{"formula": "beta-ThCl4", "xc": "rev-vdW-DF2", "theoretical smallest valence-to-conduction band gap at the same k-point [eV]": 3.720}
{"formula": "CoCu2", "sg": "I4/mmm", "case": "(001) surface, 5.6 Å film", "xc": "DFT-PBE", "electronic DOS in a window of about ±0.2 eV centered on the Fermi energy [states/eV per atom]": 0.894, "spin polarization near the Fermi level [%]": -60.09, "maximum atom-resolved spin moment [Bohr magnetons]": 1.656}
{"formula": "Y4ClF3", "case": "freestanding sheet", "xc": "DFT-PBE", "work function [eV]": 3.42}
{"formula": "Ge2Si3O10", "sg": "#5", "case": "V(Si)× (site 1 of 2), simulation box of 30 atoms", "xc": "DFT-PBE", "average outward displacement of the defect's nearest neighbors [Å]": -0.310, "greatest distance moved by any host atom [Å]": 0.917}
{"formula": "Al2PAs", "sg": "#160", "case": "V(As)×, 28-atom cell, μ_i = μ_i(pure element)", "xc": "DFT (r2SCAN)", "remark": "doubtful: it includes the strain energy of another functional's geometry", "formation energy [eV]": 4.44}
{"formula": "MgScAlO4", "sg": "#160", "case": "(11-20) slab, 4.9 Å thin film", "xc": "DFT (r2SCAN)", "E_surf [J/m^2]": 1.56}
{"formula": "Al6As5P", "sg": "#157", "xc": "RPBE", "m_h* (harmonic average over directions) [m₀]": 0.314}
{"formula": "Zn2SeS", "sg": "P-4m2", "xc": "PET-MAD-S 1.6 (machine-learned potential)", "frequency of the highest optical mode at Γ in the computed cell [cm^-1]": 295.5, "mixing enthalpy with respect to F-43m ZnS and F-43m ZnSe [meV per atom]": 10.94}
{"formula": "HfTiZr2O8", "sg": "P-1", "xc": "DFT-PBEsol", "m_h* (harmonic average over directions) [m₀]": 2.178, "frequency of the highest optical mode at Γ in the computed cell [cm^-1]": 784.7}
{"formula": "Ta5Nb", "sg": "#10", "case": "(100) slab, 5.7 Å thin film", "xc": "PET-OMAD-S (machine-learned potential)", "E_surf [J/m^2]": 2.82}
{"formula": "hexagonal Rb3Sb", "experiment": "Rb3Sb (cubic, Li3Bi type, Fm-3m): band gap 1.0 eV (p-type)", "xc": "HSE06@PBE", "theoretical band-gap energy [eV]": 0.67}
{"formula": "FeB-type ZrSi", "experiment": "volume 17.41 Å³/atom (diffraction)", "xc": "DFT-PBEsol", "V/N [Å³ per atom]": 17.3}
{"formula": "TiAgAl2", "sg": "P4/mmm", "case": "(110) surface, 4.1 Å film", "xc": "r2SCAN+D3(BJ)-ATM", "theoretical band-gap energy [eV]": 0.00}
{"formula": "α-GeTe", "case": "(11-20) slab, 12.7 Å thin film", "experiment": "GeTe (R3m): electron affinity 4.2 eV (2e+20 carriers per cm³, from Al-Al2O3-GeTe junction, tunnelling)", "xc": "HSE06@PBE", "conduction band minimum below the vacuum level [eV]": 3.96}
{"formula": "Ti3SnS8", "sg": "P-3m1", "case": "sheet, 2 layers", "xc": "optB88-vdW", "remark": "doubtful", "electronic DOS in a window of about ±0.2 eV centered on the Fermi energy [states/eV per atom]": 0.085}
{"formula": "thortveitite-type In2Ge2O7", "xc": "DFT-PBE", "ΔE_f [eV per atom]": -1.62}
{"formula": "YScInN3", "sg": "#44", "case": "(010) slab, 9.5 Å thin film", "xc": "hybrid DFT (HSE06)", "theoretical band-gap energy [eV]": 2.35}
{"formula": "Bi4AsTe4Cl", "sg": "#12", "xc": "PBE+D3(BJ)", "lattice parameter a [Å]": 19.75, "b-axis length [Å]": 4.298, "lattice parameter c [Å]": 7.466, "calculated density [g/cm3]": 7.686, "mean nearest-neighbour distance [Å]": 3.037, "β (conventional cell) [deg]": 96.82}
{"formula": "Hf2ZrS3Se3", "sg": "#156", "case": "Nb(Hf) (site 2 of 2), with 12.5% niobium", "xc": "hybrid DFT (HSE06)", "theoretical widest DOS gap near the Fermi level E_F [eV]": 0.306, "theoretical HOMO-LUMO energy gap ΔE_HL [eV]": 0.000, "net magnetic moment of the simulation cell (spin only) [Bohr magnetons]": 1, "maximum atom-resolved spin moment [Bohr magnetons]": 0.683}
{"formula": "In4Al2As3Sb3", "sg": "P1", "case": "neutral As vacancy (site 2 of 3), 24-atom cell", "xc": "DFT-PBE", "remark": "doubtful", "net magnetic moment of the simulation cell (spin only) [Bohr magnetons]": 0.085, "maximum atom-resolved spin moment [Bohr magnetons]": 0.005}
{"formula": "YRuBi", "sg": "F-43m", "case": "neutral Bi vacancy, 24-atom cell, from the pure elements", "xc": "PET-OMat-S (machine-learned potential)", "formation energy [eV]": 2.69}
{"formula": "Ba2ScGaO4F2", "sg": "I4/mmm", "xc": "DFT (LDA)", "ΔE_f [eV per atom]": -3.37}
{"formula": "Ni2B", "sg": "#140", "case": "(101) slab, 6.4 Å thin film", "xc": "DFT-PBEsol", "mean nearest-neighbour distance [Å]": 2.019, "z_max − z_min of the slab's atomic positions [Å]": 5.164, "minimum interatomic distance [Å]": 1.974}
{"formula": "cristobalite-type GeO2", "sg": "#92", "case": "(001) slab, 5.5 Å thin film", "xc": "DFT-PBE", "ionization energy [eV]": 8.14}